First-principles data

* Zr6CBi (R-3): SevenNet-0 (machine-learned potential) wavenumber of the lowest-lying optical phonon at the Brillouin zone centre (negative if imaginary) 58.15 cm⁻¹
* In6N5As (P31m): GFN1-xTB (tight binding) wavenumber of the lowest-lying optical phonon at the Brillouin zone centre (negative if imaginary) 53.17 cm⁻¹
* BaPt2P (I41/amd): PET-OMat-S (machine-learned potential) wavenumber of the lowest-lying optical phonon at the Brillouin zone centre (negative if imaginary) 17.93 cm⁻¹
* monoclinic HfO2: PBEsol wavenumber of the lowest-lying optical phonon at the Brillouin zone centre (negative if imaginary) 118.3 cm⁻¹, relative permittivity εr (electronic contribution, averaged over directions) 4.892, mean long-wavelength refractive index 2.212 [observed: HfO2 (monoclinic, P21/c): refractive index = 2.01 (film, at 550 nm, spectroscopic ellipsometry); HfO2 (phase not stated): electronic permittivity = 4 (refractive index squared)]
* Sn6S2OTe3 (C2/m): PET-MAD-S 1.6 (machine-learned potential) wavenumber of the lowest-lying optical phonon at the Brillouin zone centre (negative if imaginary) -234.5 cm⁻¹
* intermetallic Co4Pt3Ni3 (P3m1): EAM (force field) wavenumber of the lowest-lying optical phonon at the Brillouin zone centre (negative if imaginary) 29.24 cm⁻¹
* Zr3VC2P2 (P-3m1): PBEsol wavenumber of the lowest-lying optical phonon at the Brillouin zone centre (negative if imaginary) 70.02 cm⁻¹
* vanadium indium aluminum oxide VIn2AlO6 (R3): CHGNet 0.3.0 (machine-learned potential) wavenumber of the lowest-lying optical phonon at the Brillouin zone centre (negative if imaginary) 114.3 cm⁻¹